| Formula | Space group | System | Theory | Remark | Result | expt. |
|---|---|---|---|---|---|---|
| Li3VS2Se2 | Cmm2 | - | r²SCAN | doubtful | direction-averaged hole mass mh (harmonic mean) 1.670 m_e | - |
| Tl2YLaS4 | P2/m, No. 10 | - | MS1 | - | ΔHf -1.6 eV/atom | - |
| Pb2HgZnTe4 | Pmm2 | - | HSE06 | - | mass density 6.261 g/cm3; average nearest-neighbor distance 2.845 Å; a-axis length 4.695 Å; lattice parameter b 9.386 Å; cell parameter along the c axis 7.166 Å; mean Pb-site bond distance (CN = 4) 3.141 Å | - |
| AlAuV | P63/mmc, No. 194 | - | HSE12 | not the ground state | transverse sound velocity vt of the polycrystalline aggregate 2.620 km/s; elastic Debye temperature θD 343.8 K | - |
| Ga2Rh | I4/mcm, No. 140 | - | PET-OMAD-S (machine-learned potential) | - | lowest zone-center optical phonon frequency (negative if imaginary) 63.31 cm⁻¹ | - |
| β-WP2 | - | biaxial ε∥ = -2%, (001) plane | HSE06 | - | D(E) averaged from about 0.2 eV below to about 0.2 eV above EF 0.122 states/eV per atom; strain energy Es 16.93 meV/atom; average in-plane stress (σxx + σyy)/2 (tensile > 0) -9.504 GPa | - |
| Sn2BeMgAs4 | I-4, No. 82 | - | GGA-PBEsol | - | single-crystal elastic constant C13 45.08 GPa; single-crystal elastic constant C33 91.48 GPa; single-crystal elastic constant C44 38.07 GPa; VRH Poisson's ratio 0.286; polycrystalline longitudinal sound velocity 4.501 km/s; transverse sound velocity vt of the polycrystalline aggregate 2.464 km/s | - |
| Mg2NaCsAs2 | P4mm, No. 99 | - | GGA-PBEsol | doubtful | εs 14 | - |
| Ti2As | P-62m, No. 189 | - | r²SCAN | - | a-axis length 6.794 Å; cell parameter along the c axis 3.593 Å; mass density 5.919 g/cm3; average nearest-neighbor distance 2.592 Å | - |
| Ru4TaNb | Amm2, No. 38 | - | SevenNet-l3i5 (machine-learned potential) | - | highest phonon frequency at q = 0 for the cell used in the calculation 209.6 cm⁻¹ | - |
| CsScSe2 | R-3m | - | evGW0@r²SCAN | - | calculated band gap 3.0 eV | - |
| Al2CuRu | Cmme, No. 67 | - | LDA | - | average volume per atom 13 Å3/atom | - |
| CdAs2 | I4122, No. 98 | - | TASK | - | calculated lowest direct band-gap energy E_dir 1.743 eV | - |
| AlGaAsSb | Pmm2, No. 25 | - | HSE06 | - | calculated lowest direct band-gap energy E_dir 0.992 eV | - |
| CdMgSSe | R3m, No. 160 | biaxial ε∥ = -2.25%, (0001) plane | PET-OMAD-S (machine-learned potential) | - | strain energy Es 7.083 meV/atom; average in-plane stress (σxx + σyy)/2 (tensile > 0) -2.050 GPa | - |
| Cd2Cs2SSe2 | C2/m, No. 12 | biaxial ε∥ = -2%, (100) plane | SevenNet-0+D3(BJ) (machine-learned potential) | without LO-TO splitting | maximum zone-center phonon frequency (no LO-TO splitting) 288 cm⁻¹ | - |
| InAuZr | F-43m, No. 216 | biaxial ε∥ = -2.25%, (111) plane | LDA | - | average volume per atom 21 Å3/atom | - |
| Sr2SeS2 | C2/m, No. 12 | with the lattice vectors of Ba2SeS2 | r²SCAN | without LO-TO splitting | maximum zone-center phonon frequency (no LO-TO splitting) 220 cm⁻¹ | - |
| BaCa2Al | P4/mmm | - | r²SCAN+SOC | - | D(E) averaged from about 0.2 eV below to about 0.2 eV above EF 1.049 states/eV per atom; Fermi-surface average of vF 3.458 10⁵ m/s | - |
| Cd3HgTe4 | P-43m | - | r²SCAN | without LO-TO splitting | maximum zone-center phonon frequency (no LO-TO splitting) 143 cm⁻¹ | - |
| Ba2BO3Cl | P-3m1, No. 164 | - | r²SCAN | - | average electron effective mass 0.59 m_e | - |
| Al4NP2Bi | P-4m2, No. 115 | - | GGA-PBEsol | - | ΔHf -0.3 eV/atom | - |
| BaCa3Si8 | R32 | - | HISS | - | transverse sound velocity vt of the polycrystalline aggregate 3.270 km/s; elastic Debye temperature θD 386.1 K | - |
| PdTeSe4 | P2/m | - | HSE06 | - | ΔHf -0.1 eV/atom | - |
| Z-phase TaCrN | P4/nmm | -0.5% biaxial strain in the (100) plane | r²SCAN | - | D(E) averaged from about 0.2 eV below to about 0.2 eV above EF 0.338 states/eV per atom; strain energy Es 0.970 meV/atom; average in-plane stress (σxx + σyy)/2 (tensile > 0) -2.911 GPa | - |
| H5NI2 | Imm2 | - | vdW-DF3-opt1 | - | ΔHf -0.5 eV/atom | - |
| Mg5CaSe6 | C2/m, No. 12 | biaxial ε∥ = -0.5%, (100) plane | r²SCAN | - | average volume per atom 21 Å3/atom | - |
| Sn2Pb3SeTe4 | R-3m, No. 166 | - | PBEsol0 | - | calculated band gap 1.0 eV | - |
| Zr2Co | I4/mcm | - | r²SCAN | - | ΔHf -0.2 eV/atom | formation enthalpy = -79.19 kJ/mol (298 K, direct synthesis calorimetry) |
| AgNaS | F-43m, No. 216 | - | PBEsol+D3(BJ) | without LO-TO splitting | maximum zone-center phonon frequency (no LO-TO splitting) 274 cm⁻¹ | - |
| wolframite-type MoNiO4 | - | biaxial ε∥ = -2%, (001) plane | HSE06 | not the ground state | a-axis length 4.511 Å; lattice parameter b 5.575 Å; cell parameter along the c axis 4.923 Å; mass density 5.864 g/cm3; average nearest-neighbor distance 1.844 Å; shortest bond length from Mo to its first coordination sphere 1.765 Å | - |
| InGa4SbP4 | Cm | - | HSE06 | - | ΔHf -0.4 eV/atom | - |